Simulation summary

(NO2)8(PClF5)(PF6)7 (space group Amm2)
functional: HSE06+D3
theoretical band gap: 3.5 eV

epsilon1-Cu3Ge (space group Pmmn), (101) surface
functional: r2SCAN
γ_surf: 1.1 J/m2

Lu8Zr7N6 (space group R3m)
functional: r2SCAN
crystallographic density Dx: 9.20 g/cm3
energy relative to competing phases: 28 meV/atom
E_coh per atom: 6.07 eV per atom
density of states at the Fermi level: 0.46 per eV per atom

Co2Mn4O11 (space group C2/c)
functional: r2SCAN+U
E_form: -1.6 eV per atom

As2S2SiZn3 (space group P-4m2)
functional: r2SCAN
static dielectric constant for point-charge screening: 10.5

La2Th2O7 (space group Fd-3m), (110) surface
functional: r2SCAN+rVV10
remark: may be polar
γ_surf: 1.1 J/m2

orthoferrite FeO3Y
functional: PBEsol
crystallographic density Dx: 5.84 g/cm3
energy relative to competing phases: 9 meV/atom
expt.: density 5.667 g/cm³ (perovskite, from unit-cell volume)

As2NbRbSi10Ti4Zr (space group Imm2), compare: mixture
functional: BEEF-vdW
formation energy calculated with the BEEF-vdW functional: -0.559 eV per atom
BEEF-vdW ensemble standard deviation of the formation energy: 0.151 eV per atom
spread of ΔE = E − E(competing-phase mixture): 13 meV/atom
share of ensemble functionals that energetically favor it over the mixture of competing phases: 0.00 %

K2O (space group R-3m)
functional: HSE06+D3
net spin moment: 0.0 μB/atom

AsClO4Sr2 (space group Cmce)
functional: HSE06
theoretical band gap: 6.1 eV

VNiSi (space group Pnma)
functional: r2SCAN
crystallographic density Dx: 6.25 g/cm3
energy relative to competing phases: -51 meV/atom
E_coh per atom: 5.28 eV per atom
density of states at the Fermi level: 0.24 per eV per atom

BBe2LiO4 (space group Pc)
functional: r2SCAN
E_form: -2.7 eV per atom

Bi4C6Cs2Ta2Zr7 (space group P-3)
functional: r2SCAN
bulk elastic modulus: 47 GPa

HfN5Sc4 (space group Immm), neutral vacant nitrogen site
functional: r2SCAN
change in total supercell magnetisation on introducing a vacancy: 0.00 Bohr magnetons

GaGeTe2Th2 (space group Immm)
functional: r2SCAN
crystallographic density Dx: 8.67 g/cm3
energy relative to competing phases: 53 meV/atom
E_coh per atom: 4.92 eV per atom
density of states at the Fermi level: 0.39 per eV per atom

HfSb2 (space group C2/m)
functional: r2SCAN
V/N: 25 Å³/atom
expt.: HfSb2 (Pnnm): volume 24.00 Å³/atom (diffraction)

YbMo6S8 (space group R-3)
functional: r2SCAN
remark: the magnetic order is undecided
net spin moment: 0.0 μB/atom

Sc2HfPt3SnSb2 (space group P-4m2)
functional: r2SCAN+rVV10
E_form: -1.2 eV per atom

rock-salt CdS (space group Fm-3m)
functional: G0W0@r2SCAN (with r2SCAN's spin-orbit coupling added)
theoretical G0W0+SOC direct band gap: 2.76 eV
theoretical energy of the minimum direct gap above Eg in G₀W₀ with SO coupling: 1.40 eV

Hf2O6Ti (210) (space group Pbcn)
functional: r2SCAN+U
γ_surf: 1.5 J/m2

Ta3Zn (space group Pm-3n)
functional: r2SCAN
crystallographic density Dx: 14.84 g/cm3
E_coh per atom: 6.27 eV per atom
density of states at the Fermi level: 0.942 per eV per atom

SrTiSiO5 (space group P21/c), (001) surface
functional: r2SCAN
IP: 6.6 eV

LaO3Rh (space group Pbcm)
functional: HSE06
net spin moment: 0.0 μB/atom

Mo3N (space group Amm2), (100) surface
functional: r2SCAN
work function Φ: 5.6 eV

CaCoI4SbSc2 (space group R3m), species: O2
functional: r2SCAN+rVV10
exothermicity of the O2 uptake reaction: 11.86 eV per molecule
first-step O2 uptake by mass: 1.0 %

MgRhSb (space group Pnma)
functional: r2SCAN+rVV10
theoretical band gap: 0.0 eV

AsP3Sn2Zn2 (20-1) (space group C2)
functional: r2SCAN
γ_surf: 0.8 J/m2

CuPtTe (space group P-3m1)
functional: r2SCAN+D4
crystallographic density Dx: 11.32 g/cm3
energy relative to competing phases: 110 meV/atom
density of states at the Fermi level: 0.44 per eV per atom

AcNbO4 (space group I41/a)
functional: r2SCAN
net spin moment: 0.0 μB/atom

scheelite-type CaO4W (112)
functional: r2SCAN
γ_surf: 0.7 J/m2

B3C17 (space group R-3)
functional: r2SCAN, harmonic
min. optical phonon freq. at Γ (DFT-r2SCAN, neg. if imag.): 399 cm-1
highest Γ-point phonon frequency without LO-TO splitting (r2SCAN): 1348 cm-1
lowest cell-doubling phonon frequency (r2SCAN, negative if imaginary): 238 cm-1
r2SCAN most negative phonon frequency (0 if no imaginary modes): 0 cm-1
maximum phonon wavenumber at the r2SCAN level: 1357 cm-1
average phonon frequency (r2SCAN): 901 cm-1

AgTaMoS4 (space group Pmma)
functional: HSE06
theoretical smallest direct band-gap energy Eg,dir: 1.45 eV